DFT results

Q: What does r²SCAN give for La₃ScO₆ [No. 206]?
A: The net spin moment is 0.00 μB/atom.

Task: estimate the r2SCAN+rVV10 result for Ca₂Ir₂Ga [No. 15].
Answer: enthalpy of formation -0.60 eV atom⁻¹

Task: estimate the the study of doping limits (r2SCAN, against HSE06's band edges) result for CaAsP₂ [No. 2].
Answer: n-type Fermi-level limit below E_C -0.60 eV, E_F − E_V at the p-type doping limit -1.08 eV and lower of the n-type and p-type doping limits -1.08 eV

Task: estimate the HSE06+D3 result for Pb₂₃MgO₂₄ [No. 38].
Answer: V/N 19.0 Å³/atom

Q: What does r2SCAN+U give for the (001) surface of Sr₂NiMoO₆ [No. 87]?
A: The surface energy σ is 1.25 J/m^2.

Q: What does r²SCAN give for the (0001) surface of MgPdAl [No. 194]?
A: The vacuum work function is 3.40 eV.

Q: What does r²SCAN give for a neutral V_S center in CuZn₂GaS₄ [No. 121] (S-rich)?
A: The formation energy is 3.45 eV.

Task: estimate the GW (G0W0@r2SCAN) result for Mg40Zn7SnN32 [Imm2] (start: r²SCAN).
Answer: calculated E_g 0.80 eV

Q: What does r²SCAN give for Rb₂Nb₃Cl₉ [No. 12]?
A: The enthalpy of formation is -1.78 eV atom⁻¹.

Task: estimate the HSE06+D3 result for AgMgGaTe₃ [No. 81].
Answer: calculated E_g 1.58 eV

Q: What does r²SCAN give for the (110) surface of AlF3 [Cmcm] (remark: may be polar)?
A: The surface energy σ is 2.76 J/m^2.

Task: estimate the r2SCAN+rVV10 result for Sc₃CuO [No. 167].
Answer: V/N 15.8 Å³/atom

Task: estimate the r²SCAN result for half-Heusler LiMgBi [No. 216].
Answer: enthalpy of formation -0.54 eV atom⁻¹

Task: estimate the r2SCANh result for Li₁₅TlTa₁₆O₄₈ [No. 2].
Answer: calculated E_g 3.01 eV

Task: estimate the r2SCAN+rVV10 result for the (010) surface of Hf3ZnN [Cmcm].
Answer: surface energy σ 2.42 J/m^2

Q: What does r²SCAN give for K₂Pd₃S₄ [No. 70]?
A: The bulk elastic modulus is 28 GPa.

Task: estimate the r²SCAN result for Sc₇Pt₂S₂ [No. 12].
Answer: enthalpy of formation -1.25 eV atom⁻¹

Q: What does r2SCAN+U with 0.1 eV on Mn give for α-MnMoO4 [C2/m] (u: Mn 0.1)?
A: The OER overpotential is 0.72 V, the ΔG_O* − ΔG_OH* is 1.95 eV and the ΔG(*OH) is 1.00 eV.

Q: What does r²SCAN give for beta1-Ni₃Si?
A: The density is 8.15 g/cc, the energy above the lowest-energy combination of other phases is -19 meV/atom, the cohesive energy per atom is 5.09 eV atom⁻¹ and the total density of states (TDOS) at E_F is 0.51 per eV per atom.
As measured, it has a density of 7.87 g/cm³ (cubic, calculated from X-ray lattice constants).

Q: What does HSE06 with spin-orbit coupling where it matters, at 300 K give for Cu₂ZnSiTe₂Se₂ [No. 5] (carriers: holes)?
A: The density of states effective mass of holes calculated with the HSE06 hybrid functional is 0.43 m₀.

Task: estimate the r²SCAN result for Ga2Ge2O7 [C2/c].
Answer: bulk elastic modulus 105 GPa

Q: What does r²SCAN give for In₂W₃O₁₂ [No. 60]?
A: The enthalpy of formation is -2.17 eV atom⁻¹.

Task: estimate the TASK result for orthorhombic MgGeN2 [Pna21].
Answer: calculated direct–fundamental bandgap difference (TASK) 0.00 eV

Q: What does r2SCAN+rVV10 give for HgIn₄Se₃ [No. 31]?
A: The density is 5.78 g/cc, the energy above the lowest-energy combination of other phases is 124 meV/atom and the cohesive energy per atom is 2.80 eV atom⁻¹.

Q: What does the study of doping limits (r2SCAN, against HSE06's band edges) give for CaSe₃ [No. 113]?
A: The n-type Fermi-level limit below E_C is 0.99 eV.

Q: What does r²SCAN give for BaGe₄O₉ [No. 150]?
A: The minimum directional electron effective mass is 0.38 m₀, the maximum directional electron effective mass is 0.40 m₀, the CB to CB+1 separation ΔE at the CBM k-point is 1.83 eV, the smallest splitting between the lowest and next conduction bands near the conduction band minimum is 1.57 eV, the energy of the lowest opposite-spin conduction state above the conduction band minimum is 0.00 eV and the minimum eigenvalue of the hole effective-mass tensor is 1.72 m₀.

Task: estimate the r²SCAN result for the (011) surface of Th(TeO3)2 [P21/c].
Answer: ionization potential (IP) 6.25 eV

Task: estimate the r²SCAN result for the (10-11) surface of Mg6Cu2In [P-62m].
Answer: vacuum work function 3.64 eV

Task: estimate the r2SCAN+D4 result for Bi₃TeS₂ [No. 164].
Answer: bulk elastic modulus 32 GPa

Task: estimate the r²SCAN result for a neutral V_N center in Hf₂N [No. 58] (N-rich).
Answer: formation energy 3.98 eV

Task: estimate the r²SCAN result for Ca₂TiO₄ [No. 227].
Answer: enthalpy of formation -3.30 eV atom⁻¹

Task: estimate the r²SCAN result for Th3P4-type La₃Se₄.
Answer: V/N 26.9 Å³/atom
Experimentally, La3Se4 (I-43d) has a volume of 26.56 Å³/atom (diffraction).